Calculated properties

SCAN predicts that a 2D sheet of Sn<sub>2</sub>ZrPtS<sub>8</sub> has an IP of 6.77 eV. rSCAN predicts that a neutral vacancy on the arsenic sublattice (V<sub>As</sub>) in ordered AlP<sub>0.5</sub>As<sub>0.5</sub> (R3m, no. 160) (+1.2% biaxial strain in the (0001) plane (cubic {111}), 52-atom supercell, referenced to the pure elements) (remark: doubtful: it includes the strain energy of another functional's geometry) has an E<sub>form</sub> of 4.67 eV. TPSS predicts that a neutral C vacancy in Ge7C (P3m1) (32-atom cell) has a density of states N(E) averaged over approximately E<sub>F</sub> ± 0.4 eV of 0.169 states/eV per atom. PBE+D3(BJ) gives a 2D sheet of In<sub>2</sub>GaSe<sub>2</sub>S (Cm, no. 8) (2-layer stack) a computed minimum direct band gap of 1.304 eV. PBEsol gives pyrite-type ZnSe<sub>2</sub> a computed minimum direct band gap of 0.814 eV. PBEsol predicts that KRbTa2O6 (C2/m) has a ρ<sub>calc</sub> of 6.018 g/cm3, an avg. NN distance r<sub>NN</sub> of 2.074 angstrom, a cell parameter a of 9.637 angstrom, a length of lattice vector b of 8.456 angstrom, a lattice constant c of 7.927 angstrom and a conventional unit cell angle β of 95.66 degrees. PBEsol gives the trigonal Y<sub>2</sub>O<sub>2</sub>S(11-20) surface (5.6 Å thick) a conduction band minimum below the vacuum level of 2.14 eV. PBE gives the RuIr(10-11) surface (R-3m, no. 166) (4.7 Å thick) a surface energy γ of 2.67 J/m^2. SevenNet-l3i5 (machine-learned potential) gives Pb<sub>4</sub>HfSnSb<sub>2</sub>O<sub>13</sub> (Cm, no. 8) a compression modulus of 127 GPa. PBEsol+D3(BJ) predicts that the (110) surface of β-SrSi2 (I41/amd) (7.8 Å film) (remark: doubtful: it includes the strain energy of another functional's geometry) has a surface energy γ of 1.14 J/m^2. PBEsol gives a (11-20)-cut slab of KBiS<sub>2</sub> (about 10 Å thick, with sodium in place of the outermost potassium) an avg. NN distance r<sub>NN</sub> of 2.766 angstrom, a distance between the outermost atomic planes of 8.025 angstrom and a d<sub>NN</sub> between a substituted site and the rest of the film of 2.961 angstrom. LDA predicts that Pt<sub>2</sub>Al<sub>3</sub> (P-3m1, no. 164) (remark: doubtful: it includes the strain energy of another functional's geometry) has a formation enthalpy of -1.01 eV atom⁻¹. In the lab, it shows a formation enthalpy of -475 kJ/mol, or -0.9846 eV/atom (quoted from the de Boer and Pretorius compilations). rev-vdW-DF2 predicts that a substitutional chlorine impurity at the tellurium site (Cl<sub>Te</sub>) (site 1 of 3) in TiMoSeTe<sub>3</sub> (P3m1, no. 156) (x_Cl = 16.7%) has a cell parameter a of 3.534 angstrom, a lattice constant c of 13.44 angstrom, a doped-site bond distance d<sub>avg</sub>, averaged over the 3 nearest neighbours of 2.588 angstrom and a relative change in volume per atom of -2.603 %. r2SCAN gives a substitutional germanium impurity at the gallium site (Ge<sub>Ga</sub>) (site 1 of 4) in ordered GaTe<sub>0.5</sub>Se<sub>0.25</sub>S<sub>0.25</sub> (P3m1, no. 156) (1 of 16 replaced) (remark: doubtful: it includes the strain energy of another functional's geometry) a substitutional energy of 1.51 eV. PBE predicts that the FeNi(11-20) surface (P-6m2, no. 187) (8.8 Å thick) has a surface energy γ of 2.18 J/m^2. PET-OMat-S (machine-learned potential) predicts that orthorhombic Mo<sub>2</sub>C has a mean atomic volume of 12.5 Å³/atom.